First-principles data

crystal	space group	case	theory	remark	result	measured
Ru4VSc3	#166	-1.5% biaxial strain in the (0001) plane	r2SCAN	-	unit cell dimension a 4.378 Å; lattice constant c 22.13 Å; D_calc 8.003 g/cm^3; mean nearest-neighbour distance 2.657 Å; shortest Ru nearest-neighbour distance 2.644 Å; longest Ru bond length in the first coordination shell 3.272 Å	-
CaN6	#11	-	vdW-DF3-opt2	-	volume 12.7 Å³/atom	-
Sn2Ge5Se7	#166	+3% biaxial strain in the (0001) plane	r2SCAN	-	volume 24.4 Å³/atom	-
CsRb2I3Br6	C2/m	-	PET-OMAD-S (machine-learned potential)	-	volume 37.1 Å³/atom	-
Ca2OS	I-42d	-	r2SCAN	doubtful	hole conductivity effective mass (directional harmonic mean) 2.861 m0	-
ilmenite-type ZnSnO3	R-3	-	LDA	-	volume 11.1 Å³/atom	-
Zn2Pb2S3Te	#38	-	PBEsol	doubtful: the gap is so narrow that the bands may be inverted	conduction-band effective mass 0.38 m0	-
Al3In4P6Sb	#160	on the lattice of In4Ga3P6Sb	PBEsol	-	calculated E_g 0.41 eV	-
SnTiBa2O6	#225	-	PBEsol	-	volume 13.3 Å³/atom	-
GaZn3Pt10Y2	#38	-	PBEsol	-	enthalpy of formation -0.78 eV/atom	-
Al6RhIrNb4	#164	-	r2SCAN	-	density of states within about 0.4 eV of the Fermi energy 0.529 states/eV per atom	-
GaAl2P3	P3m1	-	HSE06	-	calculated E_g 2.30 eV	-
Ag2Mn3Rh	#38	-	PBEsol	not the ground state	enthalpy of formation 0.32 eV/atom	-
Cu2Y2O5	#84	-	PBEsol	-	D_calc 6.123 g/cm^3; mean nearest-neighbour distance 2.026 Å; unit cell dimension a 6.233 Å; lattice constant c 5.374 Å; ⟨d_NN⟩ (Cu site, 4-fold coordination) 1.936 Å	-
CoMn2Ge	#123	+3% biaxial strain in the (001) plane, other dimensions held	MACE-MPA-0 (machine-learned potential)	-	strain energy 17.23 meV per atom; mean in-plane stress (negative in compression) 7.037 GPa	-
K2GaH5	P4/mmm	-	HSE06	-	single-crystal elastic constant C33 59.66 GPa; single-crystal elastic constant C44 14.57 GPa; polycrystalline Poisson's ratio ν (Hill average) 0.219; v_L (polycrystal) 4.415 km/s; transverse sound velocity v_t of the polycrystalline aggregate 2.647 km/s; Debye temperature from elastic constants 349.2 K	-
PbAgSr	#189	-	PBEsol	without LO-TO splitting	ω_max(Γ) 122 cm^-1	-
TiS	#187	-	vdW-DF3-opt2	-	volume 14.6 Å³/atom	TiS (R-3m): volume 14.86 Å³/atom (diffraction)
NpH3	#164	+3.6% biaxial strain in the (0001) plane, other dimensions held	HSE06	-	magnetization M 0.00 μ_B/atom	-
C7H7FO4	#2	-	LDA	doubtful: it includes the strain energy of another functional's geometry	enthalpy of formation -0.74 eV/atom	-
InB4P3Sb2	#160	-	r²SCAN+rVV10	-	D_calc 4.919 g/cm^3; mean nearest-neighbour distance 2.076 Å; unit cell dimension a 3.587 Å; lattice constant c 44.95 Å; first-shell ⟨d⟩ at the Sb site 2.228 Å	-
C7H7NO2S4	#14	-	r²SCAN+rVV10	doubtful	conduction-band effective mass 3.54 m0	-
PbCaTe2	#123	-	PBEsol	-	enthalpy of formation -1.00 eV/atom	-
Hg4ZnSTe4	#44	-	optPBE-vdW	-	volume 33.6 Å³/atom	-
TiS2	R-3m	at 4 GPa	HSE06+D3(BJ)	doubtful	calculated smallest valence-to-conduction band gap at the same k-point 1.136 eV	-
Cs2O	R-3m	on the lattice of Rb2O	HSE06	-	calculated E_g 2.30 eV	Cs2O (phase not stated): band gap 2.0 eV (film, n-doped surface layer)
GaAl3Au2Rh4Mn2Ti4	#42	+1.5% uniaxial strain along [010]	r2SCAN	-	volume 14.2 Å³/atom	-
Bi2O3	P31c	-2.4% biaxial strain in the (0001) plane	HSE06	-	calculated E_g 2.41 eV	unstrained Bi2O3 (P21/c): band gap 2.8 eV (approximate)
WMoHfN3	#44	at 5 GPa	HSEsol	-	calculated E_g 0.00 eV	-
C3H5AuClN	#11	-	optB88-vdW	doubtful: it includes the strain energy of another functional's geometry	enthalpy of formation -0.14 eV/atom	-
ZnCdMg2O4	#6	+1.6% uniaxial strain along [100]	PBEsol+D3	-	volume 12.9 Å³/atom	-
C20H20S2	#2	at 2 GPa	r²SCAN0	-	calculated E_g 4.08 eV	-